{"formula": "Ni4In5Sn3", "sg": "#215", "xc": "HSE06", "Γ-point frequency of the computational cell's topmost phonon branch [cm^-1]": 197.7}
{"formula": "Ta3N2", "sg": "#167", "xc": "vdW-DF3-opt2", "ΔHf [eV atom⁻¹]": -1.11}
{"formula": "V2Pd5Pt", "sg": "#139", "xc": "SCAN", "N(E) within ~0.4 eV of EF [states/eV per atom]": 0.881, "electron spin polarization in an energy window around EF [%]": 61.37, "largest single-site spin moment (m_max) [Bohr magnetons]": 1.533}
{"formula": "ZnSiO3", "sg": "#38", "xc": "AM05+U", "remark": "doubtful", "directionally averaged hole effective mass (harmonic mean) [m_e]": 1.770}
{"formula": "SrZrSi2O7", "sg": "#63", "xc": "rigid-ion Morse (force field)", "G_VRH [GPa]": 42.86, "isotropic Young's modulus in the Voigt–Reuss–Hill (VRH) scheme [GPa]": 115.2, "Poisson's ratio (Voigt–Reuss–Hill average)": 0.344, "vL (polycrystal) [km/s]": 6.749, "polycrystalline transverse sound velocity [km/s]": 3.288, "Debye characteristic temperature from elastic data [K]": 465.2}
{"formula": "Ta2SiB", "sg": "#194", "xc": "r2SCAN", "ΔHf [eV atom⁻¹]": -0.58}
{"formula": "Cu2ZnIn2Se5", "sg": "#8", "xc": "r2SCAN", "D_calc [g/cm3]": 5.602, "mean nearest-neighbour (NN) spacing [angstrom]": 2.454, "lattice parameter along the a axis [angstrom]": 21.27, "lattice constant b [angstrom]": 4.103, "lattice parameter c [angstrom]": 5.764, "β angle of the conventional unit cell [°]": 105.7}
{"formula": "Cd3Hg2S4Te", "sg": "#160", "xc": "TM", "calculated bandgap energy [eV]": 0.00}
{"formula": "Sc3AlN", "sg": "#221", "xc": "PET-OMAD-S (machine-learned potential)", "ΔHf [eV atom⁻¹]": -1.18}
{"formula": "Al6BAs7", "sg": "#160", "xc": "r2SCAN", "electron effective mass m* [m_e]": 0.12}
{"formula": "CaYCuZn", "sg": "#216", "xc": "WC", "remark": "without LO-TO splitting", "ω_max(Γ) [cm^-1]": 215}
{"formula": "FeAlGe", "sg": "P4/nmm", "xc": "LDA", "N(E) within ~0.4 eV of EF [states/eV per atom]": 0.629}
{"formula": "NaAg3ZrTe4", "sg": "P-43m", "xc": "MACE-MPA-0+D3(BJ) (machine-learned potential)", "compression modulus [GPa]": 30}
{"formula": "1T-PdSe2", "case": "under 15 GPa", "xc": "r2SCAN", "lowest zone-centre optic mode frequency (negative when imaginary) [cm^-1]": 112.2}
{"formula": "TiMo7", "sg": "#123", "xc": "HSE06", "calculated bandgap energy [eV]": 0.00}
{"formula": "IrGe", "sg": "#166", "xc": "r2SCAN+SOC", "average volume per atom [A^3/atom]": 16.7, "observed": "IrGe (Pnma): volume = 15.37 Å³/atom (diffraction)"}
{"formula": "YCu3AgZn2", "sg": "Fmm2", "xc": "r2SCAN", "N(E) within ~0.4 eV of EF [states/eV per atom]": 0.409, "Γ-point frequency of the computational cell's topmost phonon branch [cm^-1]": 251.3, "mixing enthalpy with respect to I4/mmm YCu4Zn2 and I4/mmm YAg4Zn2 [meV/atom]": 23.19}
{"formula": "WRhCu4", "sg": "#216", "xc": "PBEsol", "N(E) within ~0.2 eV of EF [states/eV per atom]": 0.626, "G_VRH [GPa]": 99.17, "isotropic Young's modulus in the Voigt–Reuss–Hill (VRH) scheme [GPa]": 260.8, "C11 [GPa]": 379.8, "C12 [GPa]": 162.5, "C44 [GPa]": 93.30}
{"formula": "NaAsS2", "sg": "#9", "xc": "r2SCAN+D3(BJ)", "remark": "doubtful", "directionally averaged hole effective mass (harmonic mean) [m_e]": 1.074}
{"formula": "BeZn4S3Te2", "sg": "#160", "case": "(10-10)-plane biaxial strain: +2%", "xc": "PBEsol", "remark": "without LO-TO splitting", "ω_max(Γ) [cm^-1]": 487}
{"formula": "Y6InBiCO", "sg": "#216", "xc": "SCAN", "ΔHf [eV atom⁻¹]": -1.20}
{"formula": "Ga5Sb3Se3", "sg": "#25", "xc": "r2SCAN", "remark": "doubtful", "electron effective mass m* [m_e]": 0.19}
{"formula": "K2PbSnP2", "sg": "#156", "xc": "PET-OMat-S (machine-learned potential)", "average volume per atom [A^3/atom]": 31.4}
{"formula": "SrLiBi", "sg": "#194", "xc": "r2SCAN", "lowest zone-centre optic mode frequency (negative when imaginary) [cm^-1]": 59.67}
{"formula": "BeAg2I3Br", "sg": "#8", "xc": "PBE0", "calculated bandgap energy [eV]": 4.33}
{"formula": "TiNbRu3Ga", "sg": "#38", "case": "uniaxially strained by +3% along [001]", "xc": "r2SCAN", "first-shell Nb bond distance (max.) [angstrom]": 3.180, "average lateral strain [%]": -0.853}
{"formula": "CaSn2Sb", "sg": "P4/mmm", "case": "-4.5% biaxial strain in the (001) plane, other dimensions held", "xc": "r2SCAN+D3(BJ)", "N(E) within ~0.2 eV of EF [states/eV per atom]": 0.444, "average in-plane stress (tensile positive) [GPa]": -7.169}
{"formula": "BaMg2Pt", "sg": "R3m", "xc": "r2SCAN", "phonon-limited in-plane resistivity ρab at 300 K [uOhm cm]": 28.53, "phonon-limited resistivity along the c axis at 300 K [uOhm cm]": 60.85, "λ": 0.511, "electron MFP at 300 K [nm]": 5.907}
{"formula": "KPbTlBr6", "sg": "#149", "xc": "SevenNet-l3i5+D3(BJ) (machine-learned potential)", "remark": "without LO-TO splitting", "ω_max(Γ) [cm^-1]": 137}
{"formula": "Cs2ZnF4", "sg": "#139", "xc": "TASK", "calculated min. direct gap [eV]": 8.196}
{"formula": "cubic Zr3N4", "case": "(110)-plane biaxial strain: +1%", "xc": "HSE06", "calculated bandgap energy [eV]": 1.53, "observed": "unstrained Zr3N4 (cubic Th3P4 type, I-43d): band gap = 1.6 eV (direct; spectroscopy combined with theory, soft X-ray spectroscopy)"}
{"formula": "RbMgRhCl6", "sg": "#149", "xc": "PBEsol+DMFT", "calculated bandgap energy [eV]": 2.07}